Computed values

[HSEsol] Mg1 O5 Te2 (Pbcn): energy of formation = -1.5 eV/atom
[PBE0] chalcopyrite AgInSe2: volume = 28 Å³/atom; vs experiment: volume 27.00 Å³/atom (diffraction)
[HSE06+D3] Eu2 O6 S1 (C2/c): Debye temperature = 414 K; vs experiment: Debye temperature 360 K (powder, calorimetric, common value for Y, La, Eu compounds, ±50 K)
[PBE0] MnWO4 (P2/c): volume = 12 Å³/atom; vs experiment: volume 11.50 Å³/atom (diffraction)
[r2SCAN0] distorted rutile MoO2 (remark: in its own antiferromagnetic order): net moment = 0.0 μB/atom
[r2SCAN0] B1 Li1 O3 Sr1 (P21/c): lattice constant a = 6.462 Å, lattice constant b = 6.662 Å, lattice constant c = 7.657 Å, cell angle β = 122.77 degrees; vs experiment: a = 6.476, b = 6.684 Å (diffraction, on the paper's own axes)
[B3LYP] monoclinic K3YF6: energy of formation = -3.6 eV/atom
[DFT (PBEsol)] Nb2 O6 Sn1 (C2/c): volume = 13 Å³/atom; vs experiment: volume 12.87 Å³/atom (diffraction)
[rev-vdW-DF2] tetragonal PbTiO3 (P4mm): theoretical band gap = 1.8 eV
[DFT (PBEsol)] Mn1 O3 Si1 (P21/c): elastic constant C33 = 232 GPa, elastic constant C44 = 48.9 GPa, elastic constant C66 = 34.8 GPa
[vdW-DF3-opt2] Mn5Si3-type Zr5Si3 (P63/mcm): energy of formation = -0.8 eV/atom; vs experiment: formation enthalpy -613 kJ/mol
[B3LYP] Ga1 Zr2 (I4/mcm): energy of formation = -0.4 eV/atom; vs experiment: formation enthalpy -160.2 kJ/mol (powder, high-temperature direct synthesis calorimetry)